| crystal | space group | case | observed | functional | remark | result |
|---|---|---|---|---|---|---|
| 1T-SnSe2 | P-3m1 | sheet, 1 layer | bulk SnSe2 (trigonal, P-3m1): band gap 0.97 eV (indirect) | PBE+D3(BJ) | - | calculated band gap 0.8 eV |
| anosovite-type Ta₃N₅(0 0 1) surface | - | d_slab = 10.3 Å | Ta3N5 (orthorhombic, Cmcm): ionisation energy 6.2 eV (nanostructure, UPS) | PBE0@PBE | - | IP 5.8 eV |
| BiCuSeO | P4/nmm, #129 | neutral O vacancy defect (Vac_O), 32-atom host supercell, chemical potentials taken from the elemental phases | - | LDA | - | defect formation energy 3.9 eV |
| Pt₃Se₅S | R3, #146 | 2D slab, 2 monolayers | - | PBE+D3(BJ) | - | average nearest-neighbor distance 2.472 angstrom; z_max − z_min of the atomic positions 7.628 angstrom; mean layer spacing 4.971 angstrom |
| rutile-type RuO₂(1 0 0) surface | - | d_slab = 8.9 Å | - | MACE-MPA-0 (machine-learned potential) | - | surface energy per unit area 1.3 J/m² |
| FeTi₂S₂Se₂(0 1 0) surface | C2/m, #12 | d_slab = 8.4 Å | - | PBEsol | doubtful | surface energy per unit area 1.0 J/m² |
| Ga2S2Te | I41md | neutral Li interstitial, 30-atom cell | - | PBE | - | calculated largest spacing between adjacent energy levels near the Fermi level 1.863 eV; calculated occupied-unoccupied gap 0.000 eV |
| TiNiSi₂ | P4/mmm, #123 | neutral Ni vacancy defect (Vac_Ni), 32-atom supercell | - | PW91 | - | density of states within about 0.4 eV of the Fermi energy 0.476 states/eV per atom |
| InAl₄P₅(112̄0) surface | R3m, #160 | d_slab = 3.9 Å | - | PBEsol | - | calculated direct band gap 2.216 eV |
| TiGeSi(0 0 1) surface | C2/c, #15 | d_slab = 10.8 Å | - | r²SCAN | doubtful: it includes the strain energy of another functional's geometry | surface energy per unit area 1.8 J/m² |
| Ge₃Si₃N₈ | P6̄, #174 | Ga atom occupying a Ge lattice site (Ga_Ge), 1 out of 6 | - | PBEsol | - | cell length a 7.858 angstrom; unit-cell parameter c 2.996 angstrom; mean distance between the dopant and its 4 nearest neighbours 1.882 angstrom; ΔV/V (per-atom volumes) 0.886 % |
| LaMnCoGe | R3m, #160 | - | - | LDA | - | crystallographic density D_x 7.554 g/cm3; average nearest-neighbor distance 2.456 angstrom; average distance from Co to its 7 nearest neighbors 2.442 angstrom; average distance from Mn to its 7 nearest neighbors 2.458 angstrom |
| YSeH | P-6m2 | (11-20) surface, 3.8 Å film | - | PBEsol | - | calculated band gap 0.9 eV |
| Sb₄Se₃Te₃(0 1 0) surface | C2/m, #12 | d_slab = 4.1 Å | - | PBEsol+D3(BJ) | - | E_vac − E_CBM 3.7 eV |
| SrCaTi₂O₆ | I4̄2m, #121 | La atom occupying a Sr lattice site (La_Sr), 1 out of 4 | - | PBE | doubtful | total spin moment per cell 0.341 μ_B; highest spin magnetic moment among all atomic sites 0.031 μ_B |
| Rb2ZnNiCl6 | P-3 | Ba substituting for Rb, 1 in 6 | - | r²SCAN | - | cell length a 6.964 angstrom; unit-cell parameter c 5.910 angstrom; mean distance between the dopant and its 12 nearest neighbours 3.465 angstrom; ΔV/V (per-atom volumes) -1.972 % |